Computed values

formula	symmetry	system	functional	remark	result	observed
BaInAlTe4	P4/nbm	(001) surface, slab: large	the study of adsorption in HSE06 (starting from r2SCAN's structures)	-	adsorption energy of H by HSE06 0.08 eV	-
KBiP2S6	P21	-	r2SCAN+rVV10	-	net magnetic moment 0.00 μB/atom	-
Re₂Al	I4/mmm, #139	(107) face	DFT (r2SCAN)	-	surface energy 3.12 J/m2	-
zinc-blende Ge₀.₅Si₀.₅	F4̄3m, #216	-	PBEsol, harmonic	-	lowest optical phonon at Γ (negative if imaginary) by PBEsol 406 cm⁻¹; highest phonon at Γ without the LO shift by PBEsol 406 cm⁻¹; lowest phonon among the waves that double the cell (negative if imaginary) by PBEsol 75 cm⁻¹; most imaginary phonon (negative, or 0 if there is none) by PBEsol 0 cm⁻¹; top of the phonon spectrum by PBEsol 407 cm⁻¹; mean phonon frequency by PBEsol 256 cm⁻¹	Ge0.5Si0.5 (diamond-type random alloy, Fd-3m): highest zone-centre phonon = 490 cm⁻¹ (film, 300 K, Raman scattering)
ScRhSi2	Pnma	(101) surface	DFT (r2SCAN)	-	surface energy 1.74 J/m2	-
Au₂GaBO₄	I4̄, #82	(123) face, alternative termination	DFT (r2SCAN)	perhaps lowered by a distortion	surface energy 0.21 J/m2	-
neodymium hafnate	Fd3̄m, #227	neutral O monovacancy	DFT (r2SCAN)	4f moments left out	change of the net moment by a vacancy 0.00 μB	-
hexagonal dysprosium manganite	P6₃cm, #185	neutral O monovacancy, O-rich chemical potentials	DFT (r2SCAN)	-	formation energy 3.66 eV	-
Bi16Mg7InO48	Fmmm	-	DFT (r2SCAN)	-	formation energy -1.37 eV/atom	-
Ti₂Zn₂In	Cmmm, #65	-	r2SCAN+rVV10	-	volume 16.3 Å³/atom	-
Ag16Cu8IrP7Se32	P1	(01-1) surface	DFT (r2SCAN)	-	surface energy 0.26 J/m2	-
Lu₂ZrO₅	C2/c, #15	-	hybrid DFT (HSE06)	-	net magnetic moment 0.00 μB/atom	-
CaHoCd₄	Immm, #71	-	DFT (r2SCAN)	4f moments left out	net magnetic moment 0.00 μB/atom	-
AgSn₂As₃	Cc, #9	-	DFT (r2SCAN)	-	formation energy -0.04 eV/atom	-
Cu2CdGeTe4	I-42m	(110) surface	r2SCAN+rVV10	may be polar	surface energy 0.53 J/m2	-
silver	-	-	r2SCAN+rVV10	-	formation energy 0.00 eV/atom	-
Ag₂HgGeTe₃S	P1, #1	-	r2SCAN+rVV10	-	density 6.53 g/cm³; energy above competing phases 35 meV/atom; cohesive energy 2.84 eV/atom	-
AgTe2	C2/m	(111) surface	r2SCAN+rVV10	-	work function 4.69 eV	-
KGeON	Pca2₁, #29	-	the study of doping limits (r2SCAN, against HSE06's band edges)	-	n-type doping limit below the conduction-band bottom 0.18 eV; p-type doping limit above the valence-band top 1.27 eV	-
Sr₂RhZn	Pnma, #62	-	DFT (r2SCAN)	-	volume 28.3 Å³/atom	-
ZnMoN₂	P6₃mc, #186	interstitial Co	DFT (r2SCAN)	-	binding energy of one added Co atom -3.89 eV; volume that one added Co atom takes up 9.1 Å³; change of the cell's net moment with one Co atom added 1.14 μB	-
Ti₃AlO	Cmcm, #63	(001) face	DFT (r2SCAN)	-	surface energy 1.93 J/m2	-
Y₄GeSe₃	I4/mmm, #139	-	DFT (r2SCAN)	-	density 5.66 g/cm³; energy above competing phases -3 meV/atom; cohesive energy 5.37 eV/atom; states at Fermi level 0.33 per eV per atom	-
BiGa2S4	P4/nnc	(210) surface	DFT (r2SCAN)	-	surface energy 0.35 J/m2	-
Cu9Si2O8(NO3)	P1	-	DFT (r2SCAN)	-	volume 10.9 Å³/atom	-
CrPd8	I4/mmm	-	DFT (r2SCAN)	-	formation energy -0.08 eV/atom	-
Hg8Cd3CrTe12	P1	-	r2SCAN+rVV10	-	volume 34.2 Å³/atom	-
FeCrO3	R-3	-	r2SCAN+U	-	net magnetic moment 0.40 μB/atom	-
AlB2-type ThAl₂	-	(112̄2) face	DFT (LDA)	-	work function 4.02 eV	-
NbMoN₂	Pmmn, #59	(012) face	DFT (r2SCAN)	-	work function 4.21 eV	-
Sc₆Ru₅	Immm, #71	-	DFT (r2SCAN)	-	net magnetic moment 0.00 μB/atom	-
Y₂ZrO₅	Pnma, #62	-	hybrid DFT (HSE06)	-	calculated least direct gap 4.61 eV; calculated band gap with spin-orbit coupling 4.61 eV	-